Computed values

Task: estimate the MACE-MPA-0 (machine-learned potential) result for ordered Sr0.5Ca0.5ZrO3 (Pmm2).
Answer: G_Hill 45.16 GPa and Hill-averaged Young's modulus 120.4 GPa

Q: What does SevenNet-l3i5 (machine-learned potential) give for Cd2SnGeO6 (R3)?
A: The G_Hill is 70.17 GPa, the Hill-averaged Young's modulus is 182.4 GPa, the elastic stiffness constant C11 is 293.2 GPa, the elastic stiffness constant C12 is 138.7 GPa, the elastic stiffness constant C13 is 96.11 GPa and the elastic stiffness constant C33 is 178.2 GPa.

Q: What does PBE+SOC give for TiNiSi (F-43m)?
A: The G_Hill is 93.34 GPa, the Hill-averaged Young's modulus is 233.8 GPa, the elastic stiffness constant C11 is 264.9 GPa, the elastic stiffness constant C12 is 103.7 GPa and the elastic stiffness constant C44 is 103.0 GPa.

Q: What does MACE-MPA-0 (machine-learned potential) give for ordered AlAs0.5Sb0.5 (P-4m2)?
A: The G_Hill is 28.29 GPa, the Hill-averaged Young's modulus is 73.39 GPa, the elastic stiffness constant C11 is 102.1 GPa, the elastic stiffness constant C12 is 27.52 GPa, the elastic stiffness constant C13 is 48.89 GPa and the elastic stiffness constant C33 is 88.20 GPa.

Task: estimate the SevenNet-0 (machine-learned potential) result for In3Na5O4 (I4/mmm).
Answer: G_Hill 19.25 GPa and Hill-averaged Young's modulus 48.14 GPa

Q: What does DFT-PBEsol give for In2CS (P3m1) (remark: doubtful)?
A: The G_Hill is 30.71 GPa, the Hill-averaged Young's modulus is 80.83 GPa, the elastic stiffness constant C11 is 134.0 GPa, the elastic stiffness constant C12 is 62.64 GPa, the elastic stiffness constant C13 is 32.85 GPa and the elastic stiffness constant C33 is 136.6 GPa.

Task: estimate the MACE-MPA-0 (machine-learned potential) result for VMo2CrN4 (P-6m2).
Answer: G_Hill 183.3 GPa, Hill-averaged Young's modulus 474.1 GPa, elastic stiffness constant C11 623.7 GPa, elastic stiffness constant C12 270.8 GPa, elastic stiffness constant C13 229.6 GPa and elastic stiffness constant C33 728.0 GPa

Q: What does SevenNet-l3i5 (machine-learned potential) give for BaCaHf2O6 (P4/mmm)?
A: The G_Hill is 88.18 GPa, the Hill-averaged Young's modulus is 224.0 GPa, the elastic stiffness constant C11 is 326.1 GPa, the elastic stiffness constant C12 is 83.61 GPa, the elastic stiffness constant C13 is 77.74 GPa and the elastic stiffness constant C33 is 329.6 GPa.

Q: What does SevenNet-0 (machine-learned potential) give for AlZrTaC3 (C2/m)?
A: The G_Hill is 132.3 GPa, the Hill-averaged Young's modulus is 334.4 GPa, the highest phonon frequency at q = 0 for the cell used in the calculation is 732.1 1/cm and the ΔE vs. Imm2 order is -15.48 meV/atom.

Task: estimate the SevenNet-l3i5 (machine-learned potential) result for HfTa3O8 (Pmmm).
Answer: G_Hill 68.54 GPa and Hill-averaged Young's modulus 187.8 GPa

Q: What does SevenNet-0 (machine-learned potential) give for Hf2GeO6 (P-3m1)?
A: The G_Hill is 88.85 GPa, the Hill-averaged Young's modulus is 233.4 GPa, the elastic stiffness constant C11 is 321.1 GPa, the elastic stiffness constant C12 is 139.5 GPa, the elastic stiffness constant C13 is 169.7 GPa and the elastic stiffness constant C33 is 279.6 GPa.

Task: estimate the EAM (force field) result for Mo6PtAl (Pm-3).
Answer: G_Hill 103.4 GPa, Hill-averaged Young's modulus 269.9 GPa, elastic stiffness constant C11 407.0 GPa, elastic stiffness constant C12 143.3 GPa, elastic stiffness constant C44 87.79 GPa and Poisson's ratio (Hill) 0.305

Q: What does DFT-r2SCAN give for aluminium antimonide (F-43m) (at the lattice parameters of GaSb)?
A: The G_Hill is 32.62 GPa, the Hill-averaged Young's modulus is 83.26 GPa, the elastic stiffness constant C11 is 91.99 GPa, the elastic stiffness constant C12 is 47.03 GPa and the elastic stiffness constant C44 is 41.87 GPa.
Experiment gives unstrained AlSb (F-43m) a shear modulus of 31.9 GPa, a C12 of 44.27 GPa (single crystal, 300 K) and a C44 of 41.6 GPa (300 K). Experiment gives unstrained AlSb (cubic ZnS structure, F-43m) a C11 of 89.4 GPa. Experiment gives unstrained AlSb (zincblende, F-43m) a Young's modulus of 79.4 GPa (isotropic polycrystal average).

Q: What does MACE-MPA-0 (machine-learned potential) give for CoZn5O6 (Cm) (remark: not the ground state)?
A: The G_Hill is 39.75 GPa, the Hill-averaged Young's modulus is 108.2 GPa, the Poisson's ratio (Hill) is 0.362, the isotropic aggregate V_P is 5.838 km/s, the shear sound speed (polycrystalline) is 2.717 km/s and the Debye temperature Θ_D from the average sound velocity is 393.7 K.

Task: estimate the PET-MAD-S 1.6 (machine-learned potential) result for In5AlAs6 (P-4m2).
Answer: G_Hill 26.57 GPa, Hill-averaged Young's modulus 69.12 GPa, elastic stiffness constant C11 98.54 GPa, elastic stiffness constant C12 27.54 GPa, elastic stiffness constant C13 46.66 GPa and elastic stiffness constant C33 80.85 GPa

Q: What does SevenNet-l3i5+D3(BJ) (machine-learned potential) give for wurtzite gallium(III) arsenide (P63mc)?
A: The G_Hill is 27.04 GPa, the Hill-averaged Young's modulus is 71.03 GPa, the elastic stiffness constant C11 is 101.5 GPa, the elastic stiffness constant C12 is 47.94 GPa, the elastic stiffness constant C13 is 37.21 GPa and the elastic stiffness constant C33 is 124.1 GPa.
Experimentally, GaAs (F-43m) has a shear modulus of 46.6 GPa. Experimentally, GaAs (zincblende, F-43m) has a Young's modulus of 120 GPa.

Q: What does rigid-ion Morse (force field) give for titania (P42/mnm) (at the lattice parameters of SnO2)?
A: The G_Hill is 66.32 GPa, the Hill-averaged Young's modulus is 165.2 GPa, the elastic stiffness constant C11 is 185.1 GPa, the elastic stiffness constant C12 is 24.34 GPa, the elastic stiffness constant C13 is 89.02 GPa and the elastic stiffness constant C33 is 244.7 GPa.
Measurements on unstrained TiO2 (P42/mnm) find a Young's modulus of 284.2 GPa (density 4250 kg/m3, read from graph). Measurements on unstrained TiO2 (rutile, P42/mnm) find a shear modulus of 112.04 GPa (single crystal, 298 K, Hill average from single-crystal constants, ultrasonic pulse), a C11 of 271.4 GPa (single crystal, 298 K, adiabatic), a C12 of 177.96 GPa (single crystal, 298 K), a C13 of 149.57 GPa (single crystal, 298 K) and a C33 of 484 GPa (single crystal, 298 K, adiabatic).

Q: What does PET-MAD-S 1.6 (machine-learned potential) give for ordered SnS1.75Se0.25 (R3m)?
A: The G_Hill is 27.72 GPa, the Hill-averaged Young's modulus is 69.20 GPa, the elastic stiffness constant C11 is 86.56 GPa, the elastic stiffness constant C12 is 26.57 GPa, the elastic stiffness constant C13 is 22.34 GPa and the elastic stiffness constant C33 is 96.88 GPa.

Task: estimate the DFT (LDA) result for In4PSb3 (Pmm2).
Answer: G_Hill 24.53 GPa, Hill-averaged Young's modulus 63.41 GPa, Poisson's ratio (Hill) 0.293, empirically predicted hardness H_V 3.704 GPa, isotropic aggregate V_P 3.841 km/s and shear sound speed (polycrystalline) 2.080 km/s

Q: What does DFT-PBE give for Pb2CdTe3 (P-3m1)?
A: The G_Hill is 16.06 GPa, the Hill-averaged Young's modulus is 42.64 GPa, the elastic stiffness constant C11 is 61.57 GPa, the elastic stiffness constant C12 is 30.95 GPa and the elastic stiffness constant C13 is 31.62 GPa.

Q: What does PET-OMat-S (machine-learned potential) give for AgAl2NbCo8 (P3m1)?
A: The G_Hill is 56.26 GPa, the Hill-averaged Young's modulus is 151.0 GPa, the elastic stiffness constant C11 is 243.0 GPa, the elastic stiffness constant C12 is 124.8 GPa, the elastic stiffness constant C13 is 110.9 GPa and the elastic stiffness constant C33 is 255.6 GPa.

Task: estimate the SevenNet-0 (machine-learned potential) result for rocksalt tin(II) sulfide.
Answer: G_Hill 18.54 GPa, Hill-averaged Young's modulus 49.78 GPa, elastic stiffness constant C11 111.1 GPa, elastic stiffness constant C12 23.43 GPa, elastic stiffness constant C44 9.50 GPa and Poisson's ratio (Hill) 0.343
When SnS (Pnma) is measured, the shear modulus is 23.11 GPa (polycrystal, 97% dense, ultrasonic speeds), the Young's modulus is 39.6 GPa (ultrasonic pulse echo) and the Poisson's ratio is 0.37 (ultrasonic pulse echo).

Task: estimate the Stillinger-Weber (force field) result for Hg7SSe6 (Imm2).
Answer: G_Hill 19.48 GPa, Hill-averaged Young's modulus 52.14 GPa, Poisson's ratio (Hill) 0.338, isotropic aggregate V_P 3.120 km/s, shear sound speed (polycrystalline) 1.543 km/s and Debye temperature Θ_D from the average sound velocity 170.5 K

Q: What does DFT-PBE give for 3C-carborundum?
A: The G_Hill is 186.9 GPa, the Hill-averaged Young's modulus is 433.6 GPa, the ΔE (vs. P3m1 phase) is -0.39 meV/atom, the Poisson's ratio (Hill) is 0.160 and the empirically predicted hardness H_V is 28.23 GPa.
As measured, it has a shear modulus of 192 GPa (zinc blende (3C, beta), quoted earlier experiment), a Young's modulus of 410 GPa (beta, ceramic, sintered), a Poisson's ratio of 0.21 (CVD, 99.9995% pure) and a Vickers hardness of 2540 kgf/mm², or 24.91 GPa (β, polycrystal, CVD, 1 kg load).